Cs2K4Co2O5 (P4_2/mnm) by r²SCAN+rVV10 -> cell volume per atom 20.3 Å3/atom
tetragonal InTe (I4/mcm) by r²SCAN+rVV10 -> cell volume per atom 32.2 Å3/atom; vs experiment: InTe (Fm-3m): volume = 29.22 Å³/atom (diffraction)
PbNdO (P4/nmm) by r²SCAN+rVV10 -> cell volume per atom 22.7 Å3/atom
Zr4MnCu (I422) by r²SCAN -> cell volume per atom 19.6 Å3/atom
ilmenite CdSnO3 (R-3) by r²SCAN -> cell volume per atom 13.0 Å3/atom
Ti2Zn2In (I4/mmm) by r²SCAN -> cell volume per atom 16.6 Å3/atom
Li4Ca(BO3)2 (Pnnm) by HSE06 -> cell volume per atom 9.9 Å3/atom
Mn2Rh (I4/mmm) by r²SCAN -> cell volume per atom 14.1 Å3/atom
Mg3Nb6O11 (P-3m1) by r²SCAN -> cell volume per atom 11.8 Å3/atom; vs experiment: volume = 11.80 Å³/atom (diffraction)
CaIrSi2 (Cmcm) by r²SCAN -> cell volume per atom 18.2 Å3/atom
Ba2In7 (P-3m1) by r²SCAN -> cell volume per atom 30.0 Å3/atom
HgCd2 (I4/mmm) by r²SCAN -> cell volume per atom 22.8 Å3/atom
Li4Sr3Si2N6 (C2/m) by r²SCAN -> cell volume per atom 12.2 Å3/atom
CaPdBi (Pnma) by r²SCAN -> cell volume per atom 24.2 Å3/atom
hexahydroborite (Ca[B(OH)4]2·2H2O) by r²SCAN+rVV10 -> cell volume per atom 7.8 Å3/atom; vs experiment: volume = 8.27 Å³/atom (diffraction)
CsLaTe2 (R-3m) by r²SCAN+rVV10 -> cell volume per atom 42.9 Å3/atom
NaFe3O5 (Pnnm) by r²SCAN+U -> cell volume per atom 10.8 Å3/atom
Ba3Lu2O7 (I4/mmm) by r²SCAN -> cell volume per atom 16.7 Å3/atom
GeSeS (I2_12_12_1) by r²SCAN -> cell volume per atom 26.3 Å3/atom
Hf2NiSi2 (C2/m) by r²SCAN -> cell volume per atom 15.5 Å3/atom
CaZn2Sb2 (P-3m1) by HSEsol -> cell volume per atom 24.9 Å3/atom; vs experiment: volume = 25.50 Å³/atom (diffraction)
SrAuAl6 (P4/mmm) by r²SCAN -> cell volume per atom 20.4 Å3/atom
LuPdGa (P-62m) by r²SCAN -> cell volume per atom 18.6 Å3/atom
AlSiCN (Pmc21) by r²SCAN -> cell volume per atom 10.4 Å3/atom